r²SCAN gives a freestanding sheet of HfTiSe4 an EA of 5.35 eV.

GGA-PBE gives cubic ReO3 (uniaxial [001] strain of +2%, laterally clamped) (remark: without LO-TO splitting) a maximum zone-center phonon frequency (no LO-TO splitting) of 693 1/cm.

r²SCAN gives HfTiVN3 (I4mm) (under biaxial strain of +2.4% in the (001) plane) a DOS within ~0.2 eV of E_F of 0.572 states/eV per atom, an energy difference ΔE with respect to the unstrained lattice of 23.48 meV atom⁻¹ and a ⟨σ_∥⟩ (tension positive) of 14.42 GPa.

GGA-PBE gives half-Heusler AuMnSn a unit-cell parameter a of 6.371 Å, a calculated density of 9.520 g cm⁻³ and a ⟨d_NN⟩ of 2.759 Å. Measurements on it find a = 6.333 Å (powder X-ray diffraction).

rev-vdW-DF2 gives Hg4Se3S (P-43m) (on the lattice of Cd4Se3S) a calculated energy band gap of 0.00 eV.

optB86b-vdW predicts that diamond (C) has a relative total energy (P63/mmc phase taken as zero) of 36.71 meV atom⁻¹.

Vashishta (force field) gives α-quartz SiO2 (P3221) (at 5 GPa) a cell volume per atom of 11.3 Å3/atom. Experimentally, SiO2 (P3221) at ambient pressure has a volume of 12.56 Å³/atom (diffraction).

GGA-PBEsol gives LuBi2FeO6 (R-3) (at p = 20 GPa) a cell volume per atom of 11.3 Å3/atom.

LDA predicts that ScGe2SbS5 (P3m1) (remark: without LO-TO splitting) has a maximum zone-center phonon frequency (no LO-TO splitting) of 336 1/cm.

PBE+U gives Na2Ti7V2O19 (C2/m) a unit-cell parameter a of 12.22 Å, a b lattice parameter of 3.836 Å, a unit-cell parameter c of 15.71 Å and a cell angle beta (conventional cell) of 103.8 deg.

GGA-PBE predicts that VTaO4 (Cmmm) (uniaxial [001] strain of +2.4%, laterally clamped) has a ⟨d_NN⟩ of 2.014 Å, a shortest V–neighbor distance in the first coordination shell of 2.032 Å and a longest V–neighbour distance in the first coordination sphere of 2.072 Å.

GW (G0W0 from PBE) gives HfTiO4 (I4_1md) ((001) biaxial strain, ε_∥ = +2.25%, ε_⊥ = 0) a calculated energy band gap of 3.84 eV. Experiment gives HfTiO4 (orthorhombic, Pbcn) an optical gap of 3.42 eV (film, as deposited, indirect allowed transition, XPS Hf:Ti 0.48:0.52, optical absorption).

r²SCAN gives NaCr4O8 (P1) a maximum local spin moment of 2.580 μ_B.

r²SCAN gives Li2Co3VO8 (R-3m) a calculated energy band gap of 0.55 eV.

GGA-PBE gives TiO2 (P4_2/nmc) (at the lattice parameters of HfO2) a lowest Γ-point phonon frequency excluding acoustic modes (imaginary reported as negative) of -135.6 1/cm, an orientationally averaged electronic relative permittivity ε_r,∞ of 8.743, a static refractive index n(0) averaged over directions of 2.957 and a birefringence Δn (n_e − n_o) of -0.613. Measurements on unstrained TiO2 (phase not stated) find a refractive index of 2.71. Measurements on unstrained TiO2 (rutile, P42/mnm) find an electronic permittivity of 7.37 (weighted mean over directions) and a size of the birefringence of 0.287 (visible).

GGA-PBEsol predicts that a sheet of ZrSeTe (on the lattice of TiSeTe) (remark: doubtful) has a workfunction of 4.65 eV.